First-principles data

| Formula | Space group | experiment | Functional | Volume by a learned potential, on a structure that it relaxed and DFT didn't [Å³ per atom] | Formation energy by a learned potential, on a structure that it relaxed and DFT didn't [eV per atom] | Energy above rivals by a learned potential, on a structure that it relaxed and DFT didn't [meV per atom] |
|---|---|---|---|---|---|---|
| Sm2RuSi | P21/m | - | a learned potential, on a structure that the potential relaxed and DFT didn't | 22.36 | -0.488 | 136 |
| SrBiO<sub>2</sub> | P2<sub>1</sub>/m, No. 11 | - | a learned potential, on a structure that the potential relaxed and DFT didn't | 20.71 | -2.040 | 74 |
| Pd2ZnTl | P4/mmm | - | a learned potential, on a structure that the potential relaxed and DFT didn't | 15.92 | -0.416 | 57 |
| Ho<sub>16</sub>ScCo<sub>31</sub>Si<sub>32</sub> | P-42m, No. 111 | - | a learned potential, on a structure that the potential relaxed and DFT didn't | 14.54 | -0.797 | 24 |
| NaAg<sub>4</sub>BiF<sub>8</sub> | I-4, No. 82 | - | a learned potential, on a structure that the potential relaxed and DFT didn't | 13.56 | -1.682 | 20 |
| LiCa<sub>2</sub>LaSeS<sub>3</sub> | Pnma, No. 62 | - | a learned potential, on a structure that the potential relaxed and DFT didn't | 23.53 | -2.233 | 47 |
| Zr<sub>4</sub>Si<sub>2</sub>P<sub>5</sub> | P-3m1, No. 164 | - | a learned potential, on a structure that the potential relaxed and DFT didn't | 19.31 | -0.982 | 161 |
| Rh<sub>2</sub>InGe | P4/mmm, No. 123 | - | a learned potential, on a structure that the potential relaxed and DFT didn't | 14.99 | -0.504 | 68 |
| PbB2O4 | Ama2 | PbB2O4 (phase not stated): formation enthalpy = -372 kcal/mol (298 K) | a learned potential, on a structure that the potential relaxed and DFT didn't | 9.74 | -2.233 | 96 |
| Hf<sub>4</sub>GeN<sub>4</sub>Te | P-3m1, No. 164 | - | a learned potential, on a structure that the potential relaxed and DFT didn't | 15.87 | -1.410 | 145 |
| ZrNbGe | P4/nmm | - | a learned potential, on a structure that the potential relaxed and DFT didn't | 18.38 | -0.737 | 11 |
| Zr<sub>8</sub>Si<sub>2</sub>P<sub>9</sub> | P-3m1, No. 164 | - | a learned potential, on a structure that the potential relaxed and DFT didn't | 18.71 | -1.243 | 62 |
| BaYO₂ | R3̄m | - | a learned potential, on a structure that the potential relaxed and DFT didn't | 16.59 | -3.111 | 134 |
| LuScAl | P4mm | - | a learned potential, on a structure that the potential relaxed and DFT didn't | 22.39 | -0.295 | 47 |
| Cu<sub>2</sub>HgSiTe<sub>4</sub> | P2<sub>1</sub>/m, No. 11 | - | a learned potential, on a structure that the potential relaxed and DFT didn't | 27.26 | -0.115 | 56 |
| Ni<sub>21</sub>B<sub>20</sub> | C2/m, No. 12 | - | a learned potential, on a structure that the potential relaxed and DFT didn't | 8.21 | -0.173 | 73 |
| MoGa<sub>2</sub>Al<sub>2</sub> | Pn-3m, No. 224 | - | a learned potential, on a structure that the potential relaxed and DFT didn't | 19.95 | -0.119 | 127 |
| Mn<sub>2</sub>IrB<sub>5</sub> | P-3m1, No. 164 | - | a learned potential, on a structure that the potential relaxed and DFT didn't | 8.42 | -0.231 | 56 |
| AuBi | Cmcm | - | a learned potential, on a structure that the potential relaxed and DFT didn't | 23.43 | 0.042 | 42 |
| SnTa<sub>4</sub>O<sub>11</sub> | P6<sub>3</sub>22, No. 182 | - | a learned potential, on a structure that the potential relaxed and DFT didn't | 12.93 | -2.890 | 19 |
| Hf<sub>8</sub>Ti<sub>16</sub>O<sub>47</sub>Te | Cm, No. 8 | - | a learned potential, on a structure that the potential relaxed and DFT didn't | 11.50 | -3.355 | 72 |
| Li3BiSn2O8 | P43212 | - | a learned potential, on a structure that the potential relaxed and DFT didn't | 11.67 | -1.829 | 9 |
| Sc2Zr6N9 | P-31m | - | a learned potential, on a structure that the potential relaxed and DFT didn't | 12.31 | -1.832 | 58 |
| Ti4Cu3Pb2 | I4/mmm | - | a learned potential, on a structure that the potential relaxed and DFT didn't | 17.92 | 0.000 | 120 |
| Mo<sub>4</sub>S | P4/nmm, No. 129 | - | a learned potential, on a structure that the potential relaxed and DFT didn't | 15.59 | -0.125 | 159 |
| BaYPt<sub>2</sub> | Pmn2<sub>1</sub>, No. 31 | - | a learned potential, on a structure that the potential relaxed and DFT didn't | 24.93 | -0.952 | 40 |
| LiCa<sub>2</sub>Mn<sub>3</sub>O<sub>8</sub> | Pmc2<sub>1</sub>, No. 26 | - | a learned potential, on a structure that the potential relaxed and DFT didn't | 10.10 | -2.378 | 86 |
| AuW2N3 | P-6m2 | - | a learned potential, on a structure that the potential relaxed and DFT didn't | 11.18 | -0.204 | 109 |
| Ni<sub>3</sub>Te | Pm-3m, No. 221 | - | a learned potential, on a structure that the potential relaxed and DFT didn't | 12.87 | -0.027 | 124 |
| KPdSe<sub>2</sub> | Cmcm, No. 63 | - | a learned potential, on a structure that the potential relaxed and DFT didn't | 25.40 | -0.653 | 141 |
| LuTe<sub>3</sub> | P2<sub>1</sub>, No. 4 | - | a learned potential, on a structure that the potential relaxed and DFT didn't | 32.71 | -0.877 | 112 |
| Ge | Cmmm, No. 65 | Ge (Fd-3m): volume = 22.63 Å³/atom (diffraction) | a learned potential, on a structure that the potential relaxed and DFT didn't | 22.76 | 0.093 | 93 |